PBEsol+D3(BJ) gives Au2 Mg1 S3 Se1 Si1 in Cm a m_h* (harmonic average over directions) of 0.433 m0. GGA-PBEsol gives Au7 Pt1 Ti1 in Imm2 (remark: doubtful: it relaxed to a cell whose proportions differ from the given one's by over 8%) a heat of formation of -0.14 eV per atom. GGA-PBEsol predicts that A-type dysprosia (lattice fixed to that of Pm₂O₃) has a net magnetic moment μ of 2.00 μ_B/atom. PET-OMAD-S (machine-learned potential) gives Ag1 Na2 P1 in Cmcm a bulk modulus K of 32 GPa. r2SCAN+SOC gives Ag6 Ga1 Hg1 in P4/mmm a cell volume per atom of 17.6 Å3/atom. r²SCAN predicts that Co1 Pd3 Ru2 in R32 (remark: doubtful: it includes the strain energy of another functional's geometry) has a heat of formation of 0.22 eV per atom. PBEsol+SOC predicts that HfTa2Fe3 in P4/mmm has a calculated electronic band gap of 0.00 eV. MACE-MPA-0 (machine-learned potential) predicts that Al2 Ga1 Rh3 Zr3 in Amm2 has a bulk modulus K of 140 GPa. LDA gives VCoGe2 in P4/nmm a density of electronic states g(E) within roughly 0.2 eV on either side of the Fermi level of 0.799 states/eV per atom. HSE06 predicts that rhombohedral BiAlO3 in R3c (+1% biaxial strain in the (11-20) plane) has a unit-cell parameter a of 5.399 Å, a unit-cell parameter c of 13.49 Å, a density ρ of 8.367 g/cm^3, a mean nearest-neighbor separation of 1.944 Å, a min. Bi–1NN distance of 2.247 Å and a largest Bi–ligand distance in the first coordination shell of 2.593 Å. Experimentally, unstrained BiAlO3 (perovskite, R3c) has a density of 8.201 g/cm³ (from unit-cell volume). Experimentally, unstrained BiAlO3 (trigonal, R3c) has a = 5.375, c = 13.393 Å. r²SCAN predicts that Ti3Rh6Fe2Ir in C2/m (remark: doubtful) has a cell volume per atom of 14.0 Å3/atom. GGA-PBEsol gives O6 P2 Pb1 in P3̄1m (P = 7.5 GPa) a cell volume per atom of 10.6 Å3/atom. Measurements on O6 P2 Pb1 (P21/c) at ambient pressure find a volume of 13.91 Å³/atom (diffraction).